Compound, Space group, Case, Functional, Result, observed
pyrite-type SiN2, -, -1% axial strain in the [111] direction, GFN1-xTB (tight binding), calculated smallest valence-to-conduction band gap at the same k-point 6.993 eV, -
ordered Mg0.5Hg0.5SnAs1.5P0.5, #1, under biaxial strain of +1.5% in the (001) plane, PBEsol0+SOC, "calculated smallest valence-to-conduction band gap at the same k-point 1.172 eV; E_strain 2.905 meV per atom; average in-plane normal stress (+ tensile, − compressive) 1.154 GPa", -
ordered Cd0.375Mg0.625S0.75Se0.25, #156, -, r2SCAN, calculated smallest valence-to-conduction band gap at the same k-point 1.747 eV, -
ScZn2SbO6, #146, +3.6% axial strain in the [0001] direction, HSE06, calculated smallest valence-to-conduction band gap at the same k-point 4.351 eV, -
LuCoH6, #166, -, r²SCAN0, calculated smallest valence-to-conduction band gap at the same k-point 4.406 eV, -
In2GaPAs2, #44, -, r²SCAN0, calculated smallest valence-to-conduction band gap at the same k-point 1.609 eV, -
InS, #58, "+1% (001) biaxial strain, out-of-plane dimension fixed", HSE06, calculated smallest valence-to-conduction band gap at the same k-point 2.488 eV, "unstrained InS (orthorhombic, Pnnm): smallest direct gap 2.58 eV (single crystal, 10 K, optical absorption)"
BeZn3S4, #215, +0.8% axial strain in the [001] direction, HSEsol, calculated smallest valence-to-conduction band gap at the same k-point 3.857 eV, -
ordered In0.25Al0.5Ga0.25As0.25Sb0.75, #6, -, revPBE0, calculated smallest valence-to-conduction band gap at the same k-point 1.521 eV, -
ordered Cd0.8Hg0.2S0.2Se0.8, #160, -, DD-r²SCANH, calculated smallest valence-to-conduction band gap at the same k-point 1.151 eV, -
KBiSeTe, R3m, -, LDA, calculated smallest valence-to-conduction band gap at the same k-point 1.324 eV, -
PbSnO3, #148, external pressure of 3 GPa, r2SCAN, calculated smallest valence-to-conduction band gap at the same k-point 3.477 eV, "PbSnO3 (Fd-3m) at ambient pressure: band gap 2.8 eV (powder, UV-vis diffuse reflectance)"
Al2O3, #160, -, HSE06, calculated smallest valence-to-conduction band gap at the same k-point 6.060 eV, "Al2O3 (α, corundum, R-3c): band gap 8.75 eV"
LuH2O2Cl, #11, -, HSE06, calculated smallest valence-to-conduction band gap at the same k-point 6.405 eV, -
Ga3ScO6, R-3, -, r2SCAN, calculated smallest valence-to-conduction band gap at the same k-point 3.424 eV, -
Mg2Pb2SSe3, P3m1, on the lattice of Mg2Hg2SSe3, HSE06, calculated smallest valence-to-conduction band gap at the same k-point 1.680 eV, -
Ga2STe2, #44, -, DD-r²SCANH, calculated smallest valence-to-conduction band gap at the same k-point 2.534 eV, -
MgCN2, #166, +3% axial strain along [0001] at fixed cross-section, r2SCAN, calculated smallest valence-to-conduction band gap at the same k-point 5.069 eV, -
Ca4Zn3HgAs4, P1, -, SOGGA11, calculated smallest valence-to-conduction band gap at the same k-point 0.906 eV, -
Rb4CdP2, #166, -, HSE06, calculated smallest valence-to-conduction band gap at the same k-point 1.393 eV, -
PbCl2, #11, -, HSE06, calculated smallest valence-to-conduction band gap at the same k-point 4.699 eV, "PbCl2 (Pnma): band gap 4.86 eV (probably a direct gap, at an unstated temperature, from optical spectra, on microcrystals embedded in NaCl)"
rocksaline MgMoN2, -, -2% axial strain in the [0001] direction, HSE06, calculated smallest valence-to-conduction band gap at the same k-point 2.311 eV, -
ordered Ge0.25Si0.75O2, #12, -, PBEsol, calculated smallest valence-to-conduction band gap at the same k-point 3.862 eV, -
GeSb2Te4, #160, +3% axial strain along [11-20] at fixed cross-section, rVV10, calculated smallest valence-to-conduction band gap at the same k-point 0.274 eV, -
CsLiMgO2, C2/m, -, AM05, calculated smallest valence-to-conduction band gap at the same k-point 3.577 eV, -
hexagonal LiIO3, -, under biaxial strain of -0.8% in the (0001) plane, HSE06, calculated smallest valence-to-conduction band gap at the same k-point 5.131 eV, -
Cs2Pd3Se4, Fmmm, on the lattice of Cs2Ni3Se4, r²SCAN50, calculated smallest valence-to-conduction band gap at the same k-point 4.242 eV, -
NaPH2, #44, -, evGW0@r²SCAN, calculated smallest valence-to-conduction band gap at the same k-point 4.241 eV, -
ordered Na0.5Li0.5InTe2, #82, [001]–[100] shear strain: +1.5%, PBEsol, calculated smallest valence-to-conduction band gap at the same k-point 1.373 eV, -
ordered Zn1.5Cd0.5BiPN4, #1, cell parameters taken from Zn3CdIn2P2N8, r2SCAN, calculated smallest valence-to-conduction band gap at the same k-point 2.043 eV, -
LaZnAsO, R-3m, -, r²SCAN+D3(BJ), calculated smallest valence-to-conduction band gap at the same k-point 1.294 eV, "LaZnAsO (tetragonal ZrCuSiAs-type, P4/nmm): band gap 1.5 eV (quoted from earlier work)"
BaSr5Si2O10, Fmm2, -2.4% biaxial strain in the (001) plane, HISS+SOC, calculated smallest valence-to-conduction band gap at the same k-point 6.117 eV, -